DFT results

Na3Nb2BiO9 (space group P-3m1)
functional: DFT-PBEsol
lowest Γ-point phonon frequency excluding acoustic modes (imaginary reported as negative): -108.2 cm^-1
average high-frequency dielectric constant: 5.633
polarization-averaged long-wavelength refractive index: 2.373

LaAlTe2 (space group P1)
functional: DFT (r2SCAN)
volume: 29.8 Å^3/atom

Li₂CaSrP₂ (space group No. 164)
functional: LDA (VWN)
effective mass of electrons: 0.47 m₀

2H-AlCuO₂ (space group No. 194), +1.6% (101̄0) biaxial strain, out-of-plane dimension fixed
functional: MACE-MPA-0 (machine-learned potential)
remark: without LO-TO splitting
highest Γ-point phonon frequency: 712 cm^-1
expt.: unstrained AlCuO2 (rhombohedral delafossite, R-3m): highest zone-centre phonon = 767.2 cm⁻¹ (Raman spectroscopy)

SnAlS₂ (space group No. 140)
functional: MACE-MPA-0 (machine-learned potential)
volume: 23.9 Å^3/atom

Ba2Sr3Pt (space group C2/m)
functional: WC
D(E) averaged from about 0.4 eV below to about 0.4 eV above EF: 0.838 states/eV per atom

ZnNb₂Sc (space group No. 123)
functional: hybrid DFT (HSE06)
remark: doubtful: the cell is unstable against strain in DFT
C11: 129.8 GPa
C12: 157.7 GPa
C13: 90.91 GPa
C33: 149.3 GPa
C44: 68.50 GPa

Cu₂S (space group No. 63)
functional: DFT (LDA)
volume: 15.1 Å^3/atom
expt.: Cu2S (P43212): volume = 15.02 Å³/atom (diffraction)

Al2Tl2TeSe3 (space group P3m1)
functional: MACE-MPA-0 (machine-learned potential)
lowest Γ-point phonon frequency excluding acoustic modes (imaginary reported as negative): 25.27 cm^-1

K₂Cs₂OI₂ (space group No. 139)
functional: SevenNet-l3i5 (machine-learned potential)
remark: without LO-TO splitting
highest Γ-point phonon frequency: 234 cm^-1

Hg₃MgS₂Se₂ (space group No. 166)
functional: PET-OMAD-S (machine-learned potential)
remark: without LO-TO splitting
highest Γ-point phonon frequency: 250 cm^-1

zinc-blende SiGe (space group F-43m)
functional: PBEsol on HSE06 bands+SOC
μn (directional avg., T = 300 K): 938.5 cm²/Vs
hole mobility μh at 300 K (averaged over directions): 1412 cm²/Vs

Cu₂BaGeS₄ (space group No. 152), at p = 3 GPa
functional: DFT (LDA)
calculated direct gap Eg,dir: 1.107 eV
expt.: Cu2BaGeS4 (P3121) at ambient pressure: band gap = 2.47 eV (powder)

PbMnY (space group No. 194)
functional: MS-PBEl
D(E) averaged from about 0.2 eV below to about 0.2 eV above EF: 1.008 states/eV per atom
spin polarization P close to the Fermi level: -52.28 %
maximum local spin moment: 3.966 μB

GaTi₂N (space group No. 166), at p = 10 GPa
functional: optB86b-vdW
D(E) averaged from about 0.2 eV below to about 0.2 eV above EF: 0.378 states/eV per atom
average Fermi velocity: 3.579 10⁵ m/s

Si₇C (space group No. 25), uniaxially strained by -2.4% along [010]
functional: Tersoff (force field)
volume: 16.8 Å^3/atom